Sn₂Te (space group No. 194) / AM05 / volume 29.7 Å³ per atom
silicon diselenide (space group No. 72) / SevenNet-l3i5+D3(BJ) (machine-learned potential) / volume 26.4 Å³ per atom; vs lab value: volume = 28.25 Å³/atom (diffraction)
Ga₄Ni₄Ru₃FeMn₄ (space group No. 215) / HSE06 (remark: doubtful) / volume 13.3 Å³ per atom
MgAu₃ (space group No. 139) / LDA / volume 16.5 Å³ per atom; vs lab value: MgAu3 (Cmcm): volume = 16.92 Å³/atom (diffraction)
AlLaCaS₄ (space group No. 11) / PET-MAD-S 1.6 (machine-learned potential) / volume 23.6 Å³ per atom
zirconium triselenide (space group No. 63), -3% biaxial strain in the (010) plane / rev-vdW-DF2 / volume 22.7 Å³ per atom; vs lab value: unstrained ZrSe3 (P21/m): volume = 23.89 Å³/atom (diffraction)
Ni₂SrBa₃As₂O₁₂ (space group No. 115) / CHGNet 0.3.0 (machine-learned potential) / volume 12.8 Å³ per atom
SnSi₂ (space group No. 74) / PET-OMat-S (machine-learned potential) / volume 20.2 Å³ per atom
LaIBr (space group P21/m) / rVV10 / volume 37.1 Å³ per atom
C₅H₁₀N₁₀O₂ (space group No. 2), at 2 GPa / r2SCAN+D3(BJ)-ATM / volume 9.0 Å³ per atom; vs lab value: C5H10N10O2 (P-1) at ambient pressure: volume = 10.41 Å³/atom (100 K, diffraction)
AlFeSc₂C (space group No. 123), at 9 GPa / HSE06 / volume 14.0 Å³ per atom
ordered CdS₀.₅Se₀.₅ (space group No. 156) / PET-MAD-S 1.6 (machine-learned potential) / volume 27.0 Å³ per atom
L12 Cu₃Pd, -2% uniaxial strain along [001] / PET-OMAD-S (machine-learned potential) / volume 12.2 Å³ per atom; vs lab value: unstrained Cu3Pd (Pm-3m): volume = 12.56 Å³/atom (diffraction)
Sc₃Se₂S₂ (space group No. 12) / PET-OMat-S (machine-learned potential) / volume 22.4 Å³ per atom
Hg₂Cd₃Se₃TeS (space group No. 8) / HSE06 / volume 29.6 Å³ per atom
Pd₂ZrSb (space group No. 194) / AM05 / volume 18.2 Å³ per atom
Co₄Mn₃Ge (space group No. 65) / PET-OMat-S (machine-learned potential) / volume 11.7 Å³ per atom
CoAgCs₂Cl₆ (space group No. 164) / PBEsol / volume 27.8 Å³ per atom
Bi₂S₂Te (space group No. 160) / LDA / volume 26.7 Å³ per atom
copper zinc germanium sulfide (space group No. 40), -3% biaxial strain in the (001) plane / PET-MAD-S 1.6 (machine-learned potential) / volume 18.1 Å³ per atom
NiPt₂Fe (space group No. 123) / PET-OMat-S (machine-learned potential) / volume 13.6 Å³ per atom
CaIrPb2 (space group Cmcm), +2% biaxial strain in the (001) plane / r2SCAN / volume 24.6 Å³ per atom
C₆H₆O₄ (space group No. 4), at 1 GPa / r2SCAN+D3(BJ)-ATM / volume 8.7 Å³ per atom; vs lab value: C6H6O4 (P21) at ambient pressure: volume = 9.73 Å³/atom (173 K, diffraction)
C6H8Cl2N2Ni (space group P2/c), at 6 GPa / rVV10 / volume 9.0 Å³ per atom
BiAgBa (space group No. 194) / WC / volume 31.7 Å³ per atom; vs lab value: volume = 32.17 Å³/atom (293 K, diffraction)
ordered Sn₁.₅Ge₁.₅C (space group No. 160) / r2SCAN / volume 19.5 Å³ per atom
KReF6 (space group Fm-3m), +3% uniaxial strain along [110] / r2SCAN / volume 23.0 Å³ per atom
Zr4VB3N2 (space group R-3m) / PBEsol / volume 12.3 Å³ per atom
MgMnRu2 (space group R-3m), +1.5% biaxial strain in the (0001) plane / r2SCAN / volume 14.1 Å³ per atom
MoVHf₃C₅ (space group No. 8) / PBEsol / volume 11.1 Å³ per atom
Hf2Nb3AlN6 (space group Amm2) / SevenNet-0 (machine-learned potential) / volume 11.0 Å³ per atom
CrMn₂B₆ (space group No. 191) / PBEsol / volume 7.4 Å³ per atom